3R-MoSSe, -0.75% biaxial strain in the (0001) plane
functional: HSE06+D3(BJ)
calculated direct band gap: 2.141 eV

hexagonal PtS2 in P6_3mc, #186, +1.6% biaxial strain in the (0001) plane
functional: HSE06+D3(BJ)
calculated direct band gap: 1.815 eV

tetragonal Cs2TeCl4I2 in I4/mmm, #139, at 3 GPa
functional: DD-RSH-CAM
calculated direct band gap: 2.797 eV

orthorhombic SrCd2O3 in Immm, #71
functional: DFT-HSE06
calculated direct band gap: 1.973 eV

KSbTe2 in R3m
functional: HSE03
calculated direct band gap: 1.586 eV

delafossite YCuO2 in R-3m, #166
functional: B3LYP
calculated direct band gap: 4.717 eV

AgZnSO4F in C2/c, on the lattice of NaZnSO4F
functional: evGW@r²SCAN
calculated direct band gap: 6.556 eV

monoclinic ordered Cs0.5Rb0.5GeF3 in Pm, #6, on the lattice of CsKGe2F6
functional: PBE0-1/3+SOC
calculated direct band gap: 6.190 eV

CsKYInCl6 in R3
functional: DFT-HSE06
calculated direct band gap: 4.365 eV

cubic BaTe in Pm-3m, #221
functional: vdW-DF-cx
calculated direct band gap: 0.960 eV

RbKO2 in C2/c, +0.75% uniaxial strain along [001]
functional: mBJ
calculated direct band gap: 5.522 eV

tetragonal KNbO3 in P4mm, #99, -3% uniaxial strain along [001]
functional: DFT-HSE06
calculated direct band gap: 3.807 eV

CuAu-ordered CuInS2
functional: M11
calculated direct band gap: 5.804 eV
experiment: CuInS2 (chalcopyrite, I-42d): band gap = 1.55 eV (direct)

tetragonal Ba2Ag2SeTeF2 in P4mm, #99, +1.5% biaxial strain in the (100) plane
functional: DD-RSH-CAM
calculated direct band gap: 2.706 eV

rhombohedral MgGeO3 in R32, #155, on the lattice of MgSiO3
functional: evGW@r²SCAN
calculated direct band gap: 7.871 eV
experiment: unstrained MgGeO3 (Pbca): optical gap = 5.68 eV (polycrystal, 295 K, diffuse reflectance)

rhombohedral CdB2SiO6 in R-3, #148, on the lattice of CdB2GeO6
functional: revPBE0
calculated direct band gap: 6.405 eV

RbCdInI6 in P312
functional: DFT-HSE06
calculated direct band gap: 2.714 eV

monoclinic CsRbLi2TiSe4 in P2, #3
functional: DFT-HSE06
calculated direct band gap: 3.006 eV

tetragonal PbSe in I4/mmm, #139, at 2 GPa
functional: MS2
calculated direct band gap: 1.032 eV
experiment: PbSe (rocksalt, Fm-3m) at ambient pressure: smallest direct gap = 0.29 eV (300 K)

orthorhombic Ga3NP2 in Imm2, #44, +1.6% biaxial strain in the (001) plane
functional: DFT-HSE06
calculated direct band gap: 1.225 eV

tetragonal GeS2 in I-42d, #122, +2.4% biaxial strain in the (110) plane, other dimensions held
functional: rev-vdW-DF2
remark: doubtful: it relaxed to a cell whose proportions differ from the given one's by over 8%
calculated direct band gap: 2.184 eV

rhombohedral CsSnSb in R3m, #160, on the lattice of RbSnSb
functional: DFT-HSE06
calculated direct band gap: 0.682 eV

monoclinic CaBi2S3O in Cm, #8
functional: DD-RSH-CAM
calculated direct band gap: 2.304 eV

cubic Pb2AlTaO6 in Fm-3m, #225, -2% biaxial strain in the (001) plane
functional: WC
calculated direct band gap: 2.440 eV